First-principles data

PET-MAD-S 1.6+D3(BJ) (machine-learned potential) predicts that KRbMg3GeP4 (P2) has a cell volume per atom of 24.5 Å³/atom.

PBEsol gives CoNi3 (I4/mmm) a cell volume per atom of 10.4 Å³/atom.

DD-RSH-CAM gives LiSO3F (C2/m) (+1.5% biaxial strain in the (001) plane) a computed band gap of 12.04 eV.

PBEsol gives Al2C3N6 (#167) a static k value of 8.9.

SevenNet-0 (machine-learned potential) gives InAl2NAs2 (#119) a formation enthalpy of -0.38 eV/atom.

PBEsol predicts that VS (#187) has an electrical resistivity at 300 K of 13.7 micro-ohm cm.

PBEsol predicts that Sc2RuNi (#123) (external pressure of 5 GPa) has a cell volume per atom of 15.0 Å³/atom.

WC predicts that TaRu5Si4 (#123) (external pressure of 4 GPa) has an electronic DOS in a window of about ±0.2 eV centered on the Fermi energy of 0.362 states/eV per atom.

LDA predicts that HfNi5 (#65) (+3% (100) biaxial strain, out-of-plane dimension fixed) (remark: doubtful: the average over energy may be far from the value at the Fermi level itself, and can even change the other way) has an electronic DOS in a window of about ±0.2 eV centered on the Fermi energy of 1.128 states/eV per atom.

HISS gives Cs2GeCl6 (#225) a computed band gap of 4.18 eV.

PBEsol gives θ-Al2O3 (-1.5% [010] uniaxial strain) an E_strain of 2.345 meV/atom and a tension-positive uniaxial stress of -5.377 GPa.

r²SCAN predicts that Sc6Se3TeO2 (#12) has a formation enthalpy of -1.90 eV/atom.

r²SCAN+SOC predicts that Sr2CuZn (#160) (+3.6% [11-20] uniaxial strain) has an electronic DOS in a window of about ±0.2 eV centered on the Fermi energy of 0.680 states/eV per atom and a mean magnitude of the group velocity on the Fermi surface of 5.041 10⁵ m/s.

PBEsol gives Y2SeH4 (#166) a formation enthalpy of -1.05 eV/atom.

r²SCAN predicts that Ag2GeS3 (#9) (+1% (010) biaxial strain, out-of-plane dimension fixed) has an E_strain of 1.559 meV/atom and a mean biaxial stress (tension positive) of 1.110 GPa.

PBEsol predicts that Cs2Te (Fm-3m) (remark: without LO-TO splitting) has a highest-frequency Γ mode without LO–TO splitting of 74 1/cm.

HSE06 gives BaCaAu2Ag2 (#164) a cell volume per atom of 26.5 Å³/atom.

PBEsol gives RbPBr6 (#12) (-1.5% (001) biaxial strain) an E_strain of 0.623 meV/atom and a mean biaxial stress (tension positive) of -0.173 GPa.

DD-r²SCANH predicts that SrBiBS4 (#12) has a computed Eg (direct) of 3.073 eV.

r²SCAN predicts that MnCrAl (#129) has a cell volume per atom of 11.8 Å³/atom.

PBEsol predicts that Hf2ZrCN2 (#69) has an electronic DOS in a window of about ±0.4 eV centered on the Fermi energy of 0.231 states/eV per atom.

optB86b-vdW gives SrNi2As2 (#139) (+3% (100) biaxial strain) a cell volume per atom of 18.5 Å³/atom.

PBEsol gives HfZr2Pt3Ni3Zn3 (#44) (remark: doubtful: the cell and its end members may not have kept one structure) a mixing energy relative to HfPtNiZn and ZrPtNiZn in the F-43m structure of -0.035 meV/atom.

PBEsol predicts that NbTa2VC2 (Pm) has a lowest zone-centre optic mode frequency (negative when imaginary) of 134.1 1/cm, an electron-phonon mass enhancement parameter λ of 0.256 and an electronic mean free path at T = 300 K of 10.23 nm.

LC-ωPBE predicts that Ga2TeSSe (#9) has an arithmetic mean of the Voigt and Reuss shear moduli of 20.26 GPa, an E_Hill of 49.73 GPa, a Γ-point frequency of the computational cell's topmost phonon branch of 389.0 1/cm, a Poisson's ratio νH in the Hill approximation of 0.227, a vL (polycrystal) of 3.582 km/s and a transverse elastic wave velocity in the polycrystal of 2.128 km/s.

SCAN+rVV10 predicts that AlVO4 (#216) has a formation enthalpy of -2.89 eV/atom.

PBEsol gives SrCuO2 (Cmcm) (-1% biaxial strain in the (010) plane) a lowest zone-centre optic mode frequency (negative when imaginary) of 81.82 1/cm.

HSE06 gives ScRhAgAu (#47) a computed band gap of 0.00 eV.

HSE06 gives full-Heusler Co2MnGa (+0.8% [110] uniaxial strain) a net spin moment of 1.87 Bohr magnetons per atom. Measurements on unstrained Co2MnGa (cubic Heusler, Fm-3m) find a saturation moment per atom of 1 μB.

PBEsol0 predicts that CsRbCd2P2 (#99) has a computed Eg (direct) of 1.813 eV.

r²SCAN+D3(BJ) predicts that γ-GaSe (+1.6% [1-100] uniaxial strain) has a cell volume per atom of 24.7 Å³/atom. When unstrained GaSe (P63/mmc) is measured, the volume is 24.24 Å³/atom (diffraction).

LDA predicts that LiCu2BiS4 (#121) (remark: doubtful: it includes the strain energy of another functional's geometry) has a mixing energy relative to Cu3BiS4 and Li3BiS4 in the I-42m structure of 7.340 meV/atom.